Calculated properties

Task: estimate the r2SCAN+rVV10 result for Ti3Sn2O10 [#136].
Answer: hole self-trapping energy 0.18 eV and hole polaron level above the VBM 1.08 eV

Q: What does r2SCAN+rVV10 give for Hf4AlP [I422]?
A: The bulk modulus is 141 GPa.

Task: estimate the r2SCAN result for strontium aluminum fluoride [#14].
Answer: magnetization M 0.00 μ_B/atom

Task: estimate the HSE06 result for columbite-type zinc metavanadate.
Answer: theoretical bandgap energy 3.49 eV
Experimentally, ZnV2O6 (C2/m) has a band gap of 2.09 eV (powder, diffuse reflectance).